compound; symmetry; theory; volume per atom [Å3/atom]; observed
GaPd3Sc2; P-3m1, no. 164; r2SCAN meta-GGA; 16.6; -
mu-Ni7Ta6; -; r²SCAN+rVV10; 13.5; -
InGeTe; R-3m, no. 166; HSEsol; 30.7; -
SrTi2As2O; P4/mmm; DFT (PBEsol); 18.3; -
CdAl4P4Se; R3m; HSE06 hybrid DFT; 21.8; -
CdBeS2; I-42d; r²SCAN+rVV10; 18.9; -
Nb2Ca4O9; P21/c, no. 14; HSE06 hybrid DFT; 12.8; -
In4Pd2Mg; P4/mmm, no. 123; r2SCAN meta-GGA; 20.2; -
Ti4MgN5; Immm, no. 71; r2SCAN meta-GGA; 9.5; -
Sr2ZnOsO6; P21/c; r2SCAN meta-GGA; 12.4; -
OsTi5; C2/m, no. 12; r2SCAN meta-GGA; 16.2; -
BePd6Sb2; P-62m, no. 189; r2SCAN meta-GGA; 15.7; -
Li2SiS3; Cmc21, no. 36; r2SCAN meta-GGA; 19.6; -
GaHf4C3; P63/mmc, no. 194; r2SCAN meta-GGA; 14.4; -
olivine FePO4; Pnma, no. 62; r²SCAN+U; 11.5; volume = 11.32 Å³/atom (diffraction)
InTe2; Cmcm, no. 63; r²SCAN+rVV10; 30.8; -
BaO3; Aea2, no. 41; r2SCAN meta-GGA; 16.8; -
AlYC; Cmcm, no. 63; rev-vdW-DF2; 17.7; -
MAX-phase GaV2N; -; r2SCAN meta-GGA; 11.7; -
Ni2N; P4/mmm; r2SCAN meta-GGA; 9.3; -
tetradymite-type Bi2Te2Se; R-3m; r²SCAN+rVV10; 33.1; -
NbTlCl6; C2/c, no. 15; r²SCAN+rVV10; 25.7; -
Sr2LuBiO6; P21/c; r²SCAN+rVV10; 14.4; -
YSi3; I4/mmm; r²SCAN+rVV10; 17.5; -
TiGa4O8; C2/m, no. 12; HSE06 hybrid DFT; 11.2; -
alpha-Ge3N4; -; r2SCAN meta-GGA; 12.5; -
HfBa2O4; I4/mmm, no. 139; r2SCAN meta-GGA; 16.7; -
MgNd2; Cmcm, no. 63; r²SCAN+rVV10; 31.3; -
In2GeSe; I-42d, no. 122; HSE06+D3; 28.4; -
CuNbO3F; P-1; r²SCAN+U; 12.5; volume = 12.44 Å³/atom (diffraction)
Mn2SrP2; I4/mmm, no. 139; r2SCAN meta-GGA; 19.8; -
AlSc3Si2; Cmcm, no. 63; r2SCAN meta-GGA; 19.0; -